Simulation summary

As measured, unstrained GeTe (R3m) has an optical gap of 0.8 eV (crystalline, approximate absorption edge, probably Burstein-shifted above the true gap).
Q: What does RPBE give for alpha-GeTe (space group R3m) (under +1% of biaxial strain in the (0001) plane) (remark: doubtful: it relaxed to a cell whose proportions differ from the given one's by over 8%)?
A: The calculated largest gap near EF is 0.598 eV and the calculated HOMO-LUMO energy gap ΔEHL is 0.598 eV.

Task: estimate the HSEsol result for the point defect Cr_Cu in tetragonal CuCdF4 (space group I4/mcm) (1 in 4) (remark: doubtful).
Answer: calculated largest gap near EF 3.074 eV

Task: estimate the DFT (LDA) result for a neutral Cd vacancy in CdZn2O3 (space group Cmc21) (24-atom cell) (remark: doubtful: the moment doesn't fit the electron count, so bands are partly filled on this k-mesh).
Answer: calculated largest gap near EF 0.599 eV and calculated HOMO-LUMO energy gap ΔEHL 0.000 eV

Experimentally, undoped C (graphite, P63/mmc) has a band gap of 0.0 eV (0 K).
Q: What does HSE03 give for the neutral point defect H_i in hexagonal graphite (C) (36-atom cell)?
A: The calculated largest gap near EF is 0.448 eV, the calculated HOMO-LUMO energy gap ΔEHL is 0.448 eV, the net magnetic moment of the simulation cell (spin only) is 1 μB and the largest single-site spin moment (m_max) is 0.097 μB.

Task: estimate the DFT-PBEsol result for Ga6PAs5 (space group P3m1).
Answer: calculated largest gap near EF 0.589 eV and calculated HOMO-LUMO energy gap ΔEHL 0.589 eV

Task: estimate the PBE0 result for Hf2ZrTiO8 (space group I-42m).
Answer: calculated largest gap near EF 5.770 eV and calculated HOMO-LUMO energy gap ΔEHL 5.770 eV

Q: What does revPBE give for the point defect O_F in cubic ZrZnF6 (16.7% O)?
A: The calculated largest gap near EF is 5.051 eV and the calculated HOMO-LUMO energy gap ΔEHL is 0.000 eV.

Q: What does PW91 give for a neutral Sc-on-In antisite in ScInN2 (space group R-3m) (32-atom cell)?
A: The calculated largest gap near EF is 1.093 eV and the calculated HOMO-LUMO energy gap ΔEHL is 1.093 eV.

In experiments on H2CdO2 (P-3m1), the band gap is 4.45 eV (nanostructure, 40 nm, optical absorption).
Q: What does revTPSS give for the neutral point defect Li_i in β-H2CdO2 (30-atom cell)?
A: The calculated largest gap near EF is 1.637 eV and the calculated HOMO-LUMO energy gap ΔEHL is 0.000 eV.

Measurements on undoped GeO2 (rutile, P42/mnm) find a band gap of 4.6 eV (single crystal, spectroscopic ellipsometry).
Q: What does RPBE give for a vanadium-for-Ge substitution (5-fold site) in monoclinic GeO2 (space group C2/m) (1 in 12)?
A: The calculated largest gap near EF is 1.534 eV and the calculated HOMO-LUMO energy gap ΔEHL is 0.017 eV.

Task: estimate the HSE06+D3(BJ) result for hexagonal ScGa2N3 (space group P63mc).
Answer: calculated largest gap near EF 3.220 eV and calculated HOMO-LUMO energy gap ΔEHL 3.220 eV

Q: What does WC give for the neutral point defect O_i in tetragonal ZrHfSi2O8 (space group I-4m2) (36-atom cell)?
A: The calculated largest gap near EF is 3.721 eV and the calculated HOMO-LUMO energy gap ΔEHL is 3.721 eV.

Q: What does HSE03 give for orthorhombic ordered Hf0.25Zr0.75O2 (space group Pmm2)?
A: The calculated largest gap near EF is 5.527 eV and the calculated HOMO-LUMO energy gap ΔEHL is 5.527 eV.

Task: estimate the HSE06@PBE result for the neutral point defect V_Se (next to 3 Cd and 1 Zn) in trigonal Zn3CdS2Se2 (space group P3m1) (32-atom cell).
Answer: calculated largest gap near EF 2.350 eV and calculated HOMO-LUMO energy gap ΔEHL 2.350 eV

Experimentally, undoped GaP (zinc blende, F-43m) has a band gap of 2.26 eV (indirect).
Q: What does SCAN give for the point defect Sn_Ga in tetragonal GaP (space group I-4m2) (under +2.4% of biaxial strain in the (001) plane, 25% Sn)?
A: The calculated largest gap near EF is 1.206 eV and the calculated HOMO-LUMO energy gap ΔEHL is 0.000 eV.

Task: estimate the DFT-r2SCAN result for monoclinic Zn3SeTe2 (space group Cm).
Answer: calculated largest gap near EF 1.297 eV and calculated HOMO-LUMO energy gap ΔEHL 1.297 eV